{"formula": "K4Na2SbBi", "sg": "P-6m2", "case": "-1.2% uniaxial strain along [1-100]", "xc": "PBE0", "theoretical Eg (direct) [eV]": 1.210}
{"formula": "GeTiO3", "sg": "P4mm", "case": "at 12 GPa", "xc": "OFR2", "theoretical Eg (direct) [eV]": 2.394}
{"formula": "hexagonal krypton", "sg": "No. 194", "xc": "TASK", "theoretical Eg (direct) [eV]": 11.44, "experimental value": "Kr (Fm-3m): band gap 11.59 eV"}
{"formula": "Cd4S2SeTe", "sg": "P3m1", "xc": "HSE06 hybrid DFT", "theoretical Eg (direct) [eV]": 0.839}
{"formula": "monoclinic Hf2TiSiO8", "sg": "No. 10", "xc": "MS-B86bl", "theoretical Eg (direct) [eV]": 2.501}
{"formula": "orthorhombic In3AlNP3", "sg": "No. 38", "case": "constrained to the Ga3AlNP3 lattice", "xc": "GAM", "remark": "doubtful: the gap is so narrow that the bands may be crossed or inverted", "theoretical Eg (direct) [eV]": 0.150}
{"formula": "hcp argon", "xc": "HSE06+D3", "theoretical Eg (direct) [eV]": 10.18, "experimental value": "Ar (fcc, Fm-3m): band gap 14.15 eV"}
{"formula": "tetragonal C8H32N4O16P4", "sg": "No. 82", "xc": "DD-r2SCANH", "theoretical Eg (direct) [eV]": 10.19}